Calculated properties

ZnBa3O4 (space group R-3c) by r2SCAN+D4 => mean clamped-ion dielectric constant 3.986, orientationally averaged refractive index in the long-wavelength limit 1.997, optical anisotropy Δn (n_e − n_o) -0.036
Ba4Ag (space group Pm-3m) by SevenNet-0 (machine-learned potential) (remark: without LO-TO splitting) => maximum zone-center phonon frequency (no LO-TO splitting) 127 cm^-1
Sc2PBi (space group P63/mmc), at 1 GPa by r2SCAN => lowest Γ-point phonon frequency excluding acoustic modes (imaginary reported as negative) 59.54 cm^-1
NiGe (space group P4/nmm) by PET-MAD-S 1.6 (machine-learned potential) => atomic volume 13.0 Å³ per atom [lab value: NiGe (Pnma): volume = 13.40 Å³/atom (diffraction)]
BaAsF (space group Cmcm) by r2SCAN+SOC => ΔH_f -2.60 eV per atom
ZrAg5O3 (space group P31m) by RPA@r2SCAN => ΔH_f -0.83 eV per atom
GaCoSc2 (space group P4/mmm) by PET-OMat-S (machine-learned potential) => largest normal-mode wavenumber at the simulation cell's Brillouin-zone center 275.5 cm^-1
In2AlAs2Sb (space group I-4m2), at 1.5 GPa by WC (remark: doubtful: the gap is so narrow that the bands may be crossed or inverted) => calculated smallest direct gap 0.055 eV
In4BAs3Sb2 (space group Cm) by HSE06 (remark: doubtful: it includes the strain energy of another functional's geometry) => ΔH_f -0.05 eV per atom
Cd2MgSeSTe (space group Cm), ε_biax = +3% in the (001) plane by HSE06 => lattice parameter a 14.80 Å, b-axis lattice constant 4.479 Å, length of lattice vector c 5.916 Å, mass per unit volume 4.566 g/cm3, average nearest-neighbor distance 2.589 Å, smallest first-neighbour distance of magnesium 2.478 Å
B82-AlZr2 by SCAN+rVV10 => ΔH_f -0.39 eV per atom
SrLaCdIn (space group F-43m) by HSE06 (remark: doubtful: it includes the strain energy of another functional's geometry) => ΔH_f -0.46 eV per atom
ZrCoAl5 (space group P4/mmm) by MACE-MPA-0 (machine-learned potential) (remark: without LO-TO splitting) => maximum zone-center phonon frequency (no LO-TO splitting) 383 cm^-1
CuPdLa2 (space group Fm-3m) by LDA => density of states within about 0.2 eV of the Fermi energy 1.020 states/eV per atom
InCu2TlCl6 (space group R-3), pressure: 1 GPa by PBEsol => atomic volume 25.5 Å³ per atom
ZrBaAs2O8 (space group P-3m1) by PBEsol0 => lowest Γ-point phonon frequency excluding acoustic modes (imaginary reported as negative) -43.15 cm^-1
Cd3HgS2Te2 (space group R3m) by Stillinger-Weber (force field) => bulk modulus 48 GPa
InBi3S6 (space group R3m), ε_biax = +3% in the (0001) plane by r2SCAN+D3(BJ) => lowest Γ-point phonon frequency excluding acoustic modes (imaginary reported as negative) 17.76 cm^-1
CaSr3S4 (space group Cmmm) by r2SCAN+D3(BJ)+SOC => ΔH_f -2.56 eV per atom
NaSe (space group P6_3/mmc) by OFR2 => calculated band gap 0.62 eV
MoFe4 (space group I4/m) by PBEsol+SOC => net magnetization 1.68 Bohr magnetons per atom
Zn3Hg2Se4Te (space group R3m), pressure: 2 GPa by BEEF-vdW => lowest Γ-point phonon frequency excluding acoustic modes (imaginary reported as negative) 11.18 cm^-1
HfSiC2 (space group Pmc2_1) by PBEsol => lowest Γ-point phonon frequency excluding acoustic modes (imaginary reported as negative) 74.43 cm^-1
CaSnO3 (space group Cmcm), -1% uniaxial strain along [100] by HSE06 => calculated band gap 4.43 eV [lab value: unstrained CaSnO3 (Pnma): optical gap = 4.44 eV (at an unstated temperature)]